Simulation summary

monoclinic Sn<sub>3</sub>TeSe<sub>3</sub> (P2<sub>1</sub>/m, #11), neutral selenium-on-tin antisite (Se<sub>Sn</sub>) (next to 4 Se and 2 Te), supercell size: 28 atoms
functional: GGA-PBEsol
density of states within about 0.4 eV of the Fermi level: 0.403 states/eV per atom

tetragonal CaCu<sub>4</sub>Zn<sub>4</sub>(1 0 1) surface (I4/m, #87), t<sub>film</sub> = 7.6 Å
functional: HSE06 hybrid DFT
remark: doubtful: it includes the strain energy of another functional's geometry
surface energy: 1.0 J/m2

D022 Pd<sub>3</sub>In, substitutional gold impurity at the indium site (Au<sub>In</sub>), site fraction 1/8
functional: r2SCAN+SOC
remark: doubtful
substitution energy: 1.6 eV

L12 Ni<sub>3</sub>In, substitutional tungsten impurity at the indium site (W<sub>In</sub>), site fraction 1/8
functional: r2SCAN meta-GGA
lattice constant a: 3.681 Å
mean distance from the doped site to its 12 nearest neighbours: 2.532 Å
change in volume per atom: -1.401 %

monoclinic Sn<sub>3</sub>Ge<sub>3</sub>Si (Cm, #8), substitutional arsenic impurity at the tin site (As<sub>Sn</sub>) (site 5 of 6), site fraction 1/18
functional: HSE06 hybrid DFT
calculated gap between filled and empty levels: 0.000 eV

Rh4NiZnIn2 (P4/mmm, no. 123)
functional: TM
density of states within about 0.4 eV of the Fermi level: 0.596 states/eV per atom
spin polarisation near the Fermi level: -42.32 %
largest spin moment on one atom: 1.042 μB

CaTaN2 (R-3m), (11-20) surface, 9.4 Å film
functional: r2SCAN meta-GGA
surface energy: 1.9 J/m2

beta-MoB2 (R-3m), Ti substituting for Mo, 1 in 8
functional: GGA-PBEsol
density of states within about 0.4 eV of the Fermi level: 0.285 states/eV per atom

Ge8Se3STe4, sheet
functional: rMS-RPBEl
remark: doubtful: it includes the strain energy of another functional's geometry
energy of mixing from Ge2SeTe and Ge2STe as such sheets: 0.200 meV/atom

CuAlCl4 (I-4)
functional: HSE06 hybrid DFT
calculated widest gap near the Fermi level: 4.633 eV
calculated gap between filled and empty levels: 4.633 eV
measured: CuAlCl4 (P-42c): optical gap = 4.39 eV (powder, diffuse reflectance)

hexagonal TlCoCl<sub>3</sub>(10-10) surface (P6<sub>3</sub>/mmc, #194), t<sub>film</sub> = 11.7 Å
functional: r2SCAN meta-GGA
remark: doubtful: the run may have ended in a false, metastable or unconverged electronic or spin state
surface energy: 0.2 J/m2

MgCu2SiS4 (Pmn21), W substituting for Cu, 1 in 8
functional: RS-DDH
remark: doubtful
calculated widest gap near the Fermi level: 1.260 eV
measured: undoped MgCu2SiS4 (orthorhombic, Pmn21): band gap = 3.2 eV